Q: What does HSE06 hybrid DFT give for HgZn4SeTe4 (Cm, no. 8) (under 3 GPa)?
A: The mean atomic volume is 27.3 Å^3/atom.

Q: What does HSE06+D3 give for CO2 (Pbcn, no. 60) (-2.25% (100) biaxial strain, out-of-plane dimension fixed)?
A: The calculated lowest direct bandgap is 8.387 eV.

Task: estimate the MACE-MPA-0 (machine-learned potential) result for Ru2CoNiAl4 (P4mm, no. 99).
Answer: shear modulus (VRH average) 106.5 GPa, E_Hill 267.6 GPa, c11 303.2 GPa, c12 124.9 GPa, c13 116.3 GPa and c33 327.1 GPa

Experimentally, HfFe2 (Fd-3m) has a saturation moment per atom of 1.12 μB (4.2 K, saturation magnetization).
Task: estimate the r2SCAN+SOC result for HfFe2 (Fd-3m, no. 227) (uudd state).
Answer: magnetization M 0.00 Bohr magnetons per atom

Task: estimate the PBEsol0 result for TlIn4I5 (R-3m, no. 166) (remark: without LO-TO splitting).
Answer: highest optical phonon frequency at Γ 100 cm-1

Q: What does HSE06 hybrid DFT give for B5AlN4P2 (R3, no. 146) (under biaxial strain of +0.5% in the (0001) plane)?
A: The a is 4.958 Å, the length of lattice vector c is 15.07 Å, the density ρ is 3.091 g/cm^3, the mean distance to the closest neighbouring atom is 1.627 Å, the min. B–1NN distance is 1.476 Å and the longest B–X distance (X = first-shell neighbor) is 1.694 Å.

Task: estimate the MACE-MPA-0 (machine-learned potential) result for WNi2Ga (P4/mmm).
Answer: c44 124.9 GPa, Poisson's ratio (Hill) 0.340, polycrystalline P-wave velocity 5.176 km s⁻¹, transverse acoustic velocity vT in polycrystalline form 2.546 km s⁻¹ and Debye temperature from elastic constants 364.3 K

Experimentally, unstrained SiO2 (quartz, P3121) has a band gap of 9.0 eV (approximate).
Task: estimate the DD-r2SCANH result for moganite (SiO2) (+1.5% uniaxial strain parallel to [100]).
Answer: calculated band gap 10.32 eV